compound  symmetry  system  method  remark  volume per atom [Å³/atom]  lab value
NbNi2Al8  Immm  +1.5% biaxial strain in the (100) plane  HSE  -  15.1  -
Zr2SnSe6  P-31m  -  rev-vdW-DF2  -  25.7  -
cubic palladium  Fm-3m  -  r²SCAN  -  15.0  volume 14.75 Å³/atom (diffraction)
orthorhombic ScRh4Ga3  Pmmm  -  PET-OMat-S (machine-learned potential)  -  14.6  -
Cs2Mg2Zn6As3P3  C2  C2 order with 73% unlike pairs  GGA-PBEsol  -  22.5  -
cubic monocalcium silicate perovskite  -  -  MACE-MPA-0 (machine-learned potential)  -  9.4  CaSiO3 (P-1): volume 12.18 Å³/atom (diffraction)
InScO3  R3m  -  GGA-PBEsol  -  12.8  -
rhombohedral Hf5Al2N3  R-3m  +1% uniaxial strain along [11-20]  GGA-PBEsol  -  14.7  -
Fe5Co4Ni  P4/mmm  -  GGA-PBEsol  -  11.0  -
tetragonal Ta3Au2  I4/mmm  -  MACE-MPA-0 (machine-learned potential)  -  17.8  -
Pb3HgTe4  C2/c  P1 order with 42% unlike pairs  r²SCAN  -  34.5  -
tetragonal Pb2ZrO2Se2  I4/mmm  +2% uniaxial strain along [110]  SOGGA  -  19.9  -
orthorhombic YGeSi  Cmcm  -  HSE  -  20.7  -
cubic TiVO3  Pm-3m  -  GGA-PBEsol  not the ground state  10.1  -
triclinic NaLi3PtO4  P1  Cm order with 54% unlike pairs  GGA-PBEsol  -  10.7  -
tetragonal Hf2Ni2Au  P4/mbm  -1% biaxial strain in the (100) plane  GGA-PBEsol  -  15.4  -